## Cd2Cu4SiGeS8 [Pm]
BEEF-vdW results
computed Eg (direct): 0.850 eV

## GeClI [Pnma], on the lattice of SnClI
HSE06 hybrid DFT results
computed Eg (direct): 2.964 eV

## Au3Na2KSbP [R3m]
r²SCAN+D4 results
computed Eg (direct): 0.661 eV

## BaRbCO3F [P-6m2]
HSE06 hybrid DFT results
computed Eg (direct): 5.680 eV

## HgMgS2 [Cm]
HSE06 hybrid DFT results
computed Eg (direct): 2.378 eV

## SiC [P-6m2], -0.5% uniaxial strain along [11-20]
HSE06 hybrid DFT results
computed Eg (direct): 2.825 eV
lab value: unstrained SiC (cubic, F-43m): smallest direct gap 6.0 eV (300 K)

## B4 ZnO, -2.25% biaxial strain in the (10-10) plane, other dimensions held
TASK results
computed Eg (direct): 2.162 eV
lab value: unstrained ZnO (P63mc): band gap 3.44 eV (0 K, direct)

## Hf2Y2O7 [C2/m]
HSE06 hybrid DFT results
computed Eg (direct): 6.106 eV

## Ra2NaO6Br [Fm-3m]
N12-SX results
computed Eg (direct): 2.891 eV

## Zn3CdSe2Te2 [Cm]
GGA-PBEsol results
computed Eg (direct): 0.570 eV

## CdAlAsS [R3m], on the lattice of CdAlSbS
GGA-PBEsol results
computed Eg (direct): 0.663 eV

## AuNa3Se2 [R-3c], on the lattice of Na3AuS2
HSE06 hybrid DFT results
computed Eg (direct): 3.630 eV

## ZnMg3O4 [P4/mmm]
HSE06@PBE results
computed Eg (direct): 5.331 eV

## Ga4Pb3MgO10 [P1]
HSE06 hybrid DFT results
computed Eg (direct): 4.001 eV

## RuTaAs [F-43m], -1.5% biaxial strain in the (111) plane
GW (G0W0 from r²SCAN) results
computed Eg (direct): 1.553 eV

## As2Sb2SeSTe4 [P2/m]
r²SCAN+D3(BJ) results
computed Eg (direct): 0.158 eV

## TiSe2Br2 [C2/m]
HSE03+SOC results
computed Eg (direct): 1.539 eV

## Ga2MgSe4 [P-42m]
revPBE0 results
computed Eg (direct): 2.993 eV
lab value: Ga2MgSe4 (defect chalcopyrite-like, tetragonal, I-4): band gap 2.96 eV (powder, 300 K, UV-Vis-NIR diffuse reflectance)

## BaCF [C2/m], -1.2% biaxial strain in the (001) plane
GGA-PBEsol results
computed Eg (direct): 3.449 eV

## CdMgSi2P4 [I-4]
HISS results
computed Eg (direct): 2.389 eV

## Ta2La4Na2S11O [P1], at 1.5 GPa
r2SCAN meta-GGA results
computed Eg (direct): 1.806 eV

## Sc2S3 [R-3]
HSE06 hybrid DFT results
computed Eg (direct): 2.832 eV
lab value: Sc2S3 (Fddd): band gap 2.8 eV

## Ag2SrS2 [P-3m1]
M08-SO results
computed Eg (direct): 3.723 eV

## reidite (ZrSiO4)
DFT-LDA results
computed Eg (direct): 4.153 eV